According to DFT-PBEsol, YPb2 (Cmcm) (+1.5% equibiaxial strain in (100)) (remark: without LO-TO splitting) has a highest-frequency Γ mode without LO–TO splitting of 149 1/cm. According to DFT-PBEsol, La2O3 (R-3c) has a computed bandgap energy of 3.70 eV. As measured, La2O3 (hexagonal, P-3m1) has a band gap of 5.8 eV. According to HSE06+BSE, Al2SSe2 (Cc) has a refractive index at 589 nm including excitonic effects of 2.560. At the r2SCAN+D3(BJ) level, ZrTiSe4Br4 (C2) shows a minimum optical phonon frequency ω_min at the Γ point (imaginary modes negative) of 56.40 1/cm. According to DFT (LDA), Zr6Ge2Al (P-62m) has an average volume per atom of 19.5 A^3/atom. At the AM05 level, Cs2TeN2 (R-3m) shows a bulk modulus B of 12 GPa. According to r2SCAN+D3(BJ), InTe (C2/m) has an average volume per atom of 36.1 A^3/atom. Experimentally, InTe (Fm-3m) has a volume of 29.22 Å³/atom (diffraction). According to GLLB-SC, SiSn (Pnnm) has a computed bandgap energy of 0.47 eV. At the DFT-HSE06 level, Ga7Sn3 (C2/m) (remark: doubtful) shows a DOS near EF (about ±0.2 eV) of 0.340 states/eV per atom. At the DFT-PBEsol level, PbSc2SnO6 (R3) shows a ΔHf of -2.49 eV per atom. According to DFT-PBEsol, Pd2In2Sn (P-3m1) has a ΔHf of -0.47 eV per atom. According to DFT-r2SCAN, Zr4Co4ZnAg (C2/m) has a computed bandgap energy of 0.00 eV.